Calculated properties

| compound | symmetry | case | measured | theory | remark | result |
|---|---|---|---|---|---|---|
| Ag<sub>3</sub>RbSe<sub>2</sub> | #164 | - | Ag3RbSe2 (C2/m): volume = 24.75 Å³/atom (diffraction) | r2SCAN | - | mean atomic volume 31.4 Å³/atom |
| CuIrSc<sub>2</sub> | #225 | (110)-plane biaxial strain: +2.4% | - | HSE06 | - | minimum optical phonon frequency ω<sub>min</sub> at the Γ point (imaginary modes negative) 88.49 1/cm |
| WRuCu2 | I4/mmm | - | - | MACE-MPA-0 (machine-learned potential) | - | bulk modulus K 237 GPa |
| ilmenite-type ZnSiO<sub>3</sub> | - | at 5 GPa | - | PBEsol | without LO-TO splitting | highest-frequency Γ mode without LO–TO splitting 787 1/cm |
| AlZnRh<sub>2</sub> | #225 | - | - | HSE06 | - | mean atomic volume 13.2 Å³/atom |
| Mg<sub>3</sub>Ba<sub>3</sub>Sb<sub>2</sub>AsH<sub>3</sub> | #146 | - | - | r²SCAN+D3(BJ) | - | m<sub>h</sub>* (harmonic average over directions) 0.619 m0 |
| YZrPb | P4/nmm | - | - | r2SCAN | - | mean atomic volume 26.9 Å³/atom |
| SbAs<sub>3</sub>S<sub>2</sub>Se<sub>4</sub> | #8 | - | - | rVV10 | - | bulk modulus K 29 GPa |
| ordered Sc<sub>0.5</sub>Ga<sub>0.5</sub>N | #160 | - | - | r2SCAN | - | formation energy -1.19 eV per atom |
| Ca2Mg4Te3S3 | C2/m | - | - | PBEsol | - | mean separation ⟨d⟩ between sulfur and its 6 closest neighbors 2.815 angstrom; mean separation ⟨d⟩ between tellurium and its 6 closest neighbors 2.944 angstrom |
| HgAg<sub>2</sub>GeTe<sub>4</sub> | #121 | - | - | PBEsol | - | stiffness matrix element C44 20.52 GPa; Voigt-Reuss-Hill Poisson ratio ν<sub>VRH</sub> 0.367; polycrystalline longitudinal sound velocity 3.142 km/s; polycrystalline transverse sound velocity 1.441 km/s; Debye temperature from elastic constants 153.4 K |
| alpha-B | - | +2.25% [11-20] uniaxial strain | unstrained B (phase not stated): density = 2.34 g/cm³ (at STP); unstrained B (α-rhombohedral, R-3m): a = 4.908, c = 12.567 Å (hexagonal axes) | r2SCAN | - | cell length a 4.903 angstrom; lattice constant c 12.50 angstrom; ρ<sub>calc</sub> 2.448 g/cm3; mean NN distance 1.722 angstrom; smallest first-neighbour distance of boron 1.668 angstrom; maximum first-shell bond length around boron 2.108 angstrom |
| Ge<sub>4</sub>PbC<sub>3</sub> | #156 | - | - | PBEsol | - | formation energy 0.83 eV per atom |
| GeCdZn<sub>5</sub>Se<sub>7</sub> | #160 | - | - | r2SCAN | - | formation energy -0.67 eV per atom |
| ordered Zr<sub>0.75</sub>Ti<sub>0.25</sub>F<sub>2</sub> | #160 | - | - | r²SCAN+rVV10 | doubtful: it includes the strain energy of another functional's geometry | energy of mixing ΔE<sub>mix</sub> (reference states: TiF<sub>2</sub> and ZrF<sub>2</sub>, both in space group R3m) 12.80 meV atom⁻¹ |
| AgBiSrSe<sub>3</sub> | #63 | - | - | PBEsol | without LO-TO splitting | highest-frequency Γ mode without LO–TO splitting 164 1/cm |